DFT results

rSCAN run on C, isolated sheet, -1% uniaxial strain in its plane, at right angles to a shortest lattice vector finished: vacuum work function = 4.29 eV
SevenNet-0 (machine-learned potential) run on strontium hafnium niobium oxide Sr3Hf2NbO9 (space group P4/mmm) finished: Hill shear modulus = 79.19 GPa, VRH Young's modulus = 204.6 GPa, C11 = 313.2 GPa, C12 = 84.93 GPa, C13 = 90.47 GPa, C33 = 316.6 GPa
HSE06@PBE run on AgBiSeCl2 (space group Cmcm) finished: theoretical bandgap = 2.16 eV
DFT (PBEsol) run on SnGe2S3 (space group Immm) finished: mean atomic volume = 20.5 Å³ per atom
PW91 run on PdFe (space group Pm-3m) (remark: not the ground state) finished: net magnetization = 1.68 μB per atom [experiment: PdFe (disordered fcc, Fm-3m): saturation moment per atom = 1.5 μB (298 K, atomically disordered)]
HSE03 run on ordered Si0.5Ge0.5 (space group R-3m) finished: theoretical bandgap = 0.86 eV [experiment: Si0.5Ge0.5 (alloy, amorphous): optical gap = 1.43 eV (film, hydrogenated a-Si,Ge:H, about 50 at.% Ge, magnetron sputtered, Tauc plot)]
DFT (PBE) run on hafnium tantalum niobium carbide HfTa2Nb2C5 (space group Imm2), +3% biaxial strain in the (001) plane, other dimensions held finished: nearest-neighbor distance averaged over all atoms = 2.279 Å, shortest Hf–neighbor distance in the first coordination shell = 2.318 Å, longest center-to-vertex distance in the Hf coordination polyhedron = 2.325 Å
SevenNet-0 (machine-learned potential) run on Sn2GeSiS8 (space group Pmmm) (remark: doubtful: it relaxed to a cell whose proportions differ from the given one's by over 8%; without LO-TO splitting) finished: maximum zone-center phonon frequency (no LO-TO splitting) = 504 cm⁻¹
PET-MAD-S 1.6 (machine-learned potential) run on B2NP (space group R3m) finished: C44 = 176.6 GPa, Poisson's ratio νH in the Hill approximation = 0.209, Vickers hardness (empirical model) = 24.46 GPa, polycrystalline P-wave velocity = 11.86 km s⁻¹, polycrystalline transverse sound velocity = 7.194 km s⁻¹, Debye characteristic temperature from elastic data = 1145 K
SevenNet-0 (machine-learned potential) run on magnesium zinc oxide Mg2ZnO3 (space group I4/mmm), -0.8% uniaxial strain along [100] finished: min. optical phonon freq. at Γ (imag. as negative) = 152.6 cm⁻¹
PET-OMat-S (machine-learned potential) run on YScInN3 (space group P-3m1), P-3m1 order with 33% unlike pairs finished: K0 = 163 GPa
revPBE run on manganese mercury oxide Mn4HgO8 (space group C2/m), on the lattice of Mn4ZnO8 finished: largest local magnetic moment (spin contribution) = 3.356 Bohr magnetons
PBEsol+D3(BJ) run on gallium telluride GaTe, isolated sheet, +2% uniaxial strain in its plane, at right angles to a shortest lattice vector finished: min. optical phonon freq. at Γ (imag. as negative) = 39.42 cm⁻¹
DFT (PBE) run on beta-brass (CuZn) (space group Pm-3m) (remark: doubtful: it includes the strain energy of another functional's geometry) finished: formation energy per atom = -0.09 eV/atom [experiment: formation enthalpy = -0.12 eV/atom]
DFT (PBE) run on potassium scandium hafnium oxide KScHf2O6 (space group P4/mmm) finished: electron effective mass m* = 0.95 m₀
DFT (PBEsol) run on TiO2 (space group P3121) finished: mean atomic volume = 19.6 Å³ per atom [experiment: TiO2 (P42/mnm): volume = 10.38 Å³/atom (diffraction)]
r2SCAN+D3(BJ) run on ordered Hg0.5Zn0.5 (space group P-6m2) finished: mean atomic volume = 19.2 Å³ per atom
DFT (PBE) run on lithium nickel phosphide Li5Ni9P7 (space group P-6) finished: mean atomic volume = 12.2 Å³ per atom
DFT (PBEsol) run on titanium fluoride TiF3, isolated sheet (remark: doubtful: two programs disagree under PBEsol) finished: vacuum work function = 4.66 eV
DFT-LDA run on Al2Cu (space group P-3m1) finished: density of states N(E) averaged over approximately EF ± 0.2 eV = 0.232 states/eV per atom, mean Fermi speed = 10.67 10⁵ m/s
DFT (PBEsol) run on B3N2P (space group P3m1) finished: density of states N(E) averaged over approximately EF ± 0.4 eV = 0.068 states/eV per atom
MS2 run on ordered In0.5Ga0.5P (space group P3m1), +1% uniaxial strain along [11-20] finished: theoretical bandgap = 1.05 eV [experiment: unstrained In0.5Ga0.5P (phase not stated): band gap = 1.8 eV]
PBE+D3(BJ) run on zinc-blende CdS (space group F-43m) finished: lattice constant a = 5.864 Å, density = 4.758 g/cm3, nearest-neighbor distance averaged over all atoms = 2.539 Å, shortest Cd nearest-neighbor distance = 2.539 Å [experiment: a = 5.825 Å (cubic, 300 K), density = 4.82 g/cm³ (cubic)]
PBE+D3(BJ) run on CsCl-type CsI (space group Pm-3m) finished: K0 = 12 GPa [experiment: bulk modulus = 11.89 GPa (CsCl structure, ultrasonic)]